Simulation summary

[r²SCAN+rVV10] layered LiMoO2 (#166): volume per atom = 8.8 Å³/atom
[r2SCAN] CoInSn (#62): volume per atom = 19.4 Å³/atom
[r²SCAN+rVV10] In3GaP4 (#215): volume per atom = 24.1 Å³/atom
[r2SCAN] half-Heusler ZrIrSb: volume per atom = 21.1 Å³/atom
[rev-vdW-DF2] As2Se2S (#12): volume per atom = 23.0 Å³/atom
[r2SCAN] YAB (YAl3(BO3)4) (#155): volume per atom = 9.0 Å³/atom [experiment: volume 9.02 Å³/atom (diffraction)]
[r²SCAN+rVV10] Nb3S2 (I4/mmm): volume per atom = 17.2 Å³/atom
[r2SCAN] Ti2Ta3B6 (#65): volume per atom = 10.3 Å³/atom
[r2SCAN] YPdZn (#62), non-spin-polarized: volume per atom = 19.4 Å³/atom
[r2SCAN] CdAlAsSe (#160): volume per atom = 25.4 Å³/atom
[r2SCAN] ReNi (#123): volume per atom = 12.6 Å³/atom
[r2SCAN] Cr5Ga (#65): volume per atom = 13.3 Å³/atom
[r²SCAN+rVV10] Cs5AsS4F2 (#38): volume per atom = 34.8 Å³/atom
[r2SCAN] SmCr4Al8 (#139): volume per atom = 16.4 Å³/atom
[r2SCAN] CoSi2 (I4/mcm): volume per atom = 11.8 Å³/atom [experiment: CoSi2 (Fm-3m): volume 12.87 Å³/atom (diffraction)]
[r2SCAN] delafossite YCuO2 (#166): volume per atom = 15.3 Å³/atom
[r2SCAN] TiCoP (Pnma): volume per atom = 12.0 Å³/atom
[r²SCANh] SrV3O7 (#59): volume per atom = 13.5 Å³/atom [experiment: volume 13.38 Å³/atom (100 K, diffraction)]
[HSE06+D3] POBr3 (#62): volume per atom = 27.3 Å³/atom [experiment: volume 29.13 Å³/atom (diffraction)]
[r2SCAN] MnPt3Cu4 (#71): volume per atom = 13.3 Å³/atom
[r2SCAN] Y3Zr2N4 (#12): volume per atom = 15.3 Å³/atom
[r2SCAN] SrIrF6 (R-3): volume per atom = 16.0 Å³/atom
[r2SCAN] As4Se4 (#14): volume per atom = 29.3 Å³/atom [experiment: volume 26.68 Å³/atom (diffraction)]
[PBEsol] cubic MgTi2O4: volume per atom = 10.7 Å³/atom